Ca2CuO2Cl2 (I4/mmm): theory against experiment

### Highest zone-center phonon (calculated without LO-TO splitting)
| source | value | notes |
|---|---|---|
| experiment | 612.4 cm⁻¹ | powder, infrared absorption |
| DFT (r2SCAN) | 630 cm⁻¹ | calculated |

### Volume
| source | value | notes |
|---|---|---|
| experiment | 15.99 Å³/atom | diffraction |
| PET-OMAD-S (machine-learned potential) | 15.61 Å³/atom | calculated |
| SevenNet-0 (machine-learned potential) | 16.63 Å³/atom | calculated |
| PET-OMat-S (machine-learned potential) | 16.77 Å³/atom | calculated |
| MACE-MPA-0 (machine-learned potential) | 16.94 Å³/atom | calculated |
| r2SCAN+rVV10 | 15.72 Å³/atom | calculated |
| DFT (LDA) | 14.88 Å³/atom | calculated |
| hybrid DFT (HSE06) | 16.64 Å³/atom | calculated |
| DFT-PBE | 16.64 Å³/atom | calculated |
| DFT-PBEsol | 15.62 Å³/atom | calculated |
| PBE+D3(BJ) | 15.95 Å³/atom | calculated |
| r2SCAN+U | 16.11 Å³/atom | calculated |
| DFT (r2SCAN) | 16.11 Å³/atom | calculated |
| rev-vdW-DF2 | 15.9 Å³/atom | calculated |

### Magnon bandwidth
| source | value | notes |
|---|---|---|
| experiment | 320 meV | highest magnon energy, at 15 K, by resonant inelastic x-ray scattering, on a single crystal |
| DFT (r2SCAN) | 517 meV | calculated |
| r2SCAN linear response | 527 meV | calculated |

### Néel temperature
| source | value | notes |
|---|---|---|
| experiment | 247 K | by neutron diffraction, on a single crystal |
| DFT (r2SCAN) | 235 K | calculated |
| r2SCAN linear response, Monte Carlo | 237 K | calculated |

### Lattice constant a
| source | value | notes |
|---|---|---|
| experiment | 3.866 Å | K2NiF4 type, X-ray diffraction |
| experiment | 3.867 Å | tetragonal K2NiF4-type, 300 K, diffraction |
| experiment | 3.868 Å | single crystal, 293 K, single-crystal X-ray diffraction |
| DFT (LDA) | 3.783 Å | calculated |
| rev-vdW-DF2 | 3.857 Å | calculated |
| DFT (r2SCAN) | 3.838 Å | calculated |
| DFT-PBEsol | 3.83 Å | calculated |

### Band gap
| source | value | notes |
|---|---|---|
| experiment | 2.0 eV | single crystal, 77 K, scanning tunnelling spectroscopy |
| experiment | 2.04 eV | optical gap, charge-transfer peak in steady-state reflectivity at room temperature |
| LDA+U | 0.00 eV | calculated |
| AM05 | 0.00 eV | calculated |
| TPSS | 0.00 eV | calculated |
| DFT (r2SCAN) | 0.00 eV | calculated |
| r2SCAN+D3(BJ) | 0.00 eV | calculated |
| MS2 | 0.00 eV | calculated |
| mBJ | 2.52 eV | calculated |
| DFT-PBEsol | 0.00 eV | calculated |
| DFT (LDA) | 0.00 eV | calculated |
| PBE+D4 | 0.00 eV | calculated |
| hybrid DFT (HSE06) | 3.05 eV | calculated |
| DFT-PBE | 0.00 eV | calculated |
| LAK | 0.00 eV | calculated |
| r2SCAN+U | 1.47 eV | calculated |